Simulation summary

AlHKSb (R3m) (biaxially strained by +2% in the (0001) plane, cell otherwise fixed) was studied in M06-2X, where its computed smallest direct gap equals 4.275 eV.

In experiments on MgTe (F-43m), the band gap is 3.5 eV (quoted in the Experimental column of Table 1). MgTe (P42/mnm) was studied in sX-LDA, where its computed smallest direct gap equals 2.654 eV.

Ga4PSb3 (Cm) (-1.6% isotropic strain within the (001) plane) was studied in MGGAC, where its computed smallest direct gap equals 0.464 eV.

Within HISS, CdCu2HfSe2Te2 (Fmm2) (-0.5% isotropic strain within the (001) plane) is found to have a computed smallest direct gap of 2.052 eV.

Within PBE0-1/3, As2BGa (P-4m2) (pressurized to 9 GPa) is found to have a computed smallest direct gap of 2.463 eV.

Ba3O2P2Se6 (P-3m1) (-0.75% isotropic strain within the (0001) plane) was studied in DD-RSH-CAM+SOC, where its computed smallest direct gap equals 2.550 eV.

Within PBE0, BaSn3Te4 (Cmmm) is found to have a computed smallest direct gap of 1.132 eV.

Experiment gives S2Sn (P-3m1) a smallest direct gap of 2.88 eV (optical measurement). Within DD-r2SCANH, S2Sn (I-42d) is found to have a computed smallest direct gap of 3.478 eV.

F4Si (I-43m) was studied in DD-r2SCANH, where its computed smallest direct gap equals 16.21 eV.

Ga2PSb (R3m) (-1.2% isotropic strain within the (0001) plane) was studied in HSE06, where its computed smallest direct gap equals 0.319 eV, its elastic strain energy equals 3.382 meV atom⁻¹ and its half-trace of the in-plane stress tensor (compression negative) equals -1.879 GPa.

K3AuO2 (Ibam) (on the lattice of K3AgO2) was studied in HSE06, where its computed smallest direct gap equals 3.357 eV.

Within HSE06, Ag2Al2SSe2Te (C2) is found to have a computed smallest direct gap of 2.322 eV.

Within HSE06, F2TeTh (Pmmn) (uniaxial strain ∥ [001]: -0.8%) is found to have a computed smallest direct gap of 2.127 eV, an elastic strain energy of 0.325 meV atom⁻¹ and a σ (uniaxial, tension positive) of -0.671 GPa.

Within ωB97X, AsBeNa (P-6m2) (cell parameters taken from NaBeP) is found to have a computed smallest direct gap of 6.255 eV.

GeS5SeSn2 (P3m1) was studied in r2SCAN+rVV10, where its computed smallest direct gap equals 0.950 eV.

Cu2S3SiTeZn (Cm) was studied in HSE06, where its computed smallest direct gap equals 1.927 eV and its reciprocal of the direction-averaged inverse hole effective mass equals 0.701 m_0.

scheelite-type HfSiO4 (I41/a) was studied in HSE06, where its computed smallest direct gap equals 6.886 eV.

GaI5Rb4 (I4) was studied in HSE06, where its computed smallest direct gap equals 4.081 eV and its reciprocal of the direction-averaged inverse hole effective mass equals 1.788 m_0.

post-perovskite CaO3Sn (uniaxial strain ∥ [100]: +1%) was studied in HSE06, where its computed smallest direct gap equals 4.218 eV.

As measured, SrTiO3 (cubic perovskite, Pm-3m) has a smallest direct gap of 3.77 eV (single crystal, 300 K, spectroscopic ellipsometry). Within DD-RSH-CAM, SrTiO3 (R3c) is found to have a computed smallest direct gap of 4.717 eV.

Within HSE06, Mg2TiO4 (C2/m) is found to have a computed smallest direct gap of 4.333 eV.

Within r2SCAN+rVV10, Cl2MgO2Sn2 (C2/m) is found to have a computed smallest direct gap of 2.860 eV.

Experimentally, Al0.5In0.5N (alloy, wurtzite, P63mc) has an optical gap of 2.56 eV (film, sputtered on sapphire, degenerate n-type 10^20-10^21 cm-3, Burstein-Moss shifted). AlInN2 (R3m) (-1.5% isotropic strain within the (10-10) plane) was studied in vdW-DF-C09, where its computed smallest direct gap equals 1.037 eV.

ZnIn2O4 (Imma) was studied in r²SCAN, where its computed smallest direct gap equals 0.963 eV.

TiMnRhGe (F-43m) (+1.6% biaxial strain in the (001) plane) was studied in HISS, where its computed smallest direct gap equals 1.942 eV, its elastic strain energy equals 8.983 meV atom⁻¹ and its half-trace of the in-plane stress tensor (compression negative) equals 6.813 GPa.

Experiment gives BN (hexagonal (layered), P63/mmc) a smallest direct gap of 6.42 eV (film, 300 K, photocurrent excitation spectroscopy). BN (F-43m) was studied in LDA, where its computed smallest direct gap equals 8.880 eV.

Within HSE06, B2O4Pd (C2/c) is found to have a computed smallest direct gap of 1.917 eV.

Within HSE06, InO4V (Cmcm) (uniaxial strain ∥ [100]: +0.8%) is found to have a computed smallest direct gap of 4.692 eV.

B2NP (P-4m2) (-1.2% isotropic strain within the (110) plane) was studied in r²SCAN, where its computed smallest direct gap equals 1.479 eV.

AlGaSSe (P3m1) (-2% isotropic strain within the (0001) plane) was studied in DD-r2SCANH, where its computed smallest direct gap equals 3.626 eV.

GeSiSn2 (C2) (uniaxial strain ∥ [100]: +2.4%) was studied in LAK (remark: doubtful: the gap is so narrow that the bands may be crossed or inverted), where its computed smallest direct gap equals 0.024 eV.

Within HISS, NaMgAsO4 (I-4) (at 10 GPa) is found to have a computed smallest direct gap of 7.508 eV.